DFT results

| Formula | Symmetry | Case | Theory | Remark | Result | measured |
|---|---|---|---|---|---|---|
| SbAs3S4Te2 | Cm, #8 | - | DFT (r2SCAN) | - | V/N 32 Å^3/atom | - |
| PtS2 | P63mc, #186 | fixed PbS2 cell | MVS | - | calculated bandgap energy 1.1 eV | unstrained PtS2 (P-3m1): band gap = 0.95 eV (layer-type structure) |
| MgHF | Pmn21 | - | TASK | - | calculated bandgap energy 7.3 eV | - |
| SrAg6As2 | P4/mmm, #123 | pressure: 12 GPa | DFT (PBEsol) | - | V/N 17 Å^3/atom | - |
| ZrSn3S7Te | P3m1, #156 | - | rev-vdW-DF2 | - | E_form -0.7 eV atom⁻¹ | - |
| Mg2HfGeO6 | R3, #146 | R3 ordering, 54% unlike pairs | DFT (r2SCAN) | - | E_form -2.9 eV atom⁻¹ | - |
| PbH3BrClF | Pnma | on the lattice of SnH3BrClF | r2SCAN+D3(BJ) | - | harmonic mean of the directional hole effective masses 2.756 m₀ | - |
| SnPbSeTe | P4/nmm, #129 | under biaxial strain of +1.5% in the (001) plane | r2SCAN+rVV10 | - | calculated min. direct gap 0.226 eV | - |
| TiTa2C | Cmmm, #65 | - | MACE-MPA-0 (machine-learned potential) | - | V/N 15 Å^3/atom | - |
| LaYIn2O6 | P4/mmm, #123 | - | mBEEF | doubtful | harmonic mean of the directional hole effective masses 0.659 m₀ | - |
| Sr3SiO | Pnma | - | MS0 | - | calculated min. direct gap 0.763 eV | band gap = 0.84 eV (powder, diffuse reflectance) |
| ScPt2Zn | Fm-3m, #225 | - | hybrid DFT (HSE06) | - | E_form -1.1 eV atom⁻¹ | - |
| MoSi2 | P4/mmm | - | HSEsol | - | density of electronic states g(E) within roughly 0.2 eV on either side of the Fermi level 0.247 states/eV per atom; average vF 4.580 10⁵ m/s | - |
| Lu3TiO | Pm-3m, #221 | - | hybrid DFT (HSE06) | - | magnetization M 0.6 μB per atom | - |
| Ni2CoSn | F-43m, #216 | - | DFT (r2SCAN) | doubtful | V/N 13 Å^3/atom | - |
| TaW2AlC2 | P63/mmc, #194 | - | TASK | - | density of electronic states g(E) within roughly 0.4 eV on either side of the Fermi level 0.469 states/eV per atom | - |
| CrTl | Fd-3m | - | mBEEF | - | density of electronic states g(E) within roughly 0.2 eV on either side of the Fermi level 0.447 states/eV per atom; average vF 7.837 10⁵ m/s; maximum site-projected spin moment 4.161 μ_B | - |
| Fe3Sn | P63/mmc | +1% biaxial strain in the (10-10) plane, other dimensions held | DFT (r2SCAN) | - | magnetization M 2.0 μB per atom | Fe3Sn (P63/mmc): net moment = 1.7 μB/atom (at 2 K, by SQUID magnetometry, on a single crystal) |
| FeC6Si2N6 | P-3m1, #164 | - | PBEsol+DMFT | - | maximum dynamically screened moment of a d shell in the paramagnetic state 0.023 μ_B; largest instantaneous d-shell magnetic moment 1.439 μ_B | - |
| BaSbAs2 | C2/m, #12 | sheared by +6.75% between the [010] and [100] axes | DFT (PBEsol) | - | density of electronic states g(E) within roughly 0.2 eV on either side of the Fermi level 0.141 states/eV per atom; strain energy Es 11.43 meV per atom; shearing stress 1.868 GPa | - |
| CBr4 | Cmc21, #36 | - | HSE06+D3 | - | electron effective mass 2.60 m₀ | - |
| Sn2VS4Te2 | Cm, #8 | - | r2SCAN+SOC | - | density of electronic states g(E) within roughly 0.2 eV on either side of the Fermi level 0.328 states/eV per atom | - |
| Pb7Bi3O2 | I4/mmm, #139 | - | hybrid DFT (HSE06) | - | E_form -0.2 eV atom⁻¹ | - |
| BaGa2HfO6 | P4/mmm | - | r2SCAN0 | - | calculated min. direct gap 4.926 eV | - |
| ordered Ba0.5Ca0.5Ta0.5Nb0.5O3 | F-43m, #216 | +2% [001] uniaxial strain | DFT (r2SCAN) | - | density of electronic states g(E) within roughly 0.2 eV on either side of the Fermi level 0.268 states/eV per atom; strain energy Es 4.959 meV per atom; σ_uniaxial (tensile > 0) 5.804 GPa | - |
| ScTi2As | Cmcm, #63 | - | DFT (r2SCAN) | - | magnetization M 0.4 μB per atom | - |
| PdZnIn4 | P4/mmm, #123 | - | PET-OMat-S (machine-learned potential) | - | VRH shear modulus G 19.18 GPa; polycrystalline Young's modulus (Hill) 50.56 GPa; c11 73.44 GPa; c12 35.72 GPa; c13 33.86 GPa; c33 64.68 GPa | - |
| Fe3Pt2PdNi6 | Pmm2, #25 | - | vdW-DF-cx | - | density of electronic states g(E) within roughly 0.4 eV on either side of the Fermi level 0.920 states/eV per atom; degree of spin polarisation around EF -57.29 %; maximum site-projected spin moment 3.067 μ_B | - |
| Sc2Ni9Ga | P4/mmm, #123 | under biaxial strain of +1.2% in the (001) plane | DFT-LDA | doubtful | V/N 11 Å^3/atom | - |
| Y2Pt4In3 | P-3m1, #164 | - | DFT (PBEsol) | doubtful: it relaxed to a cell whose proportions differ from the given one's by over 8% | V/N 19 Å^3/atom | - |
| GdSnO | P4/nmm, #129 | - | TASK | - | density of electronic states g(E) within roughly 0.2 eV on either side of the Fermi level 0.163 states/eV per atom; degree of spin polarisation around EF 1.91 %; maximum site-projected spin moment 6.752 μ_B | - |
| Mg3Sc2Co2 | C2/m, #12 | -1.6% [001] uniaxial strain | PET-OMat-S (machine-learned potential) | - | V/N 19 Å^3/atom | - |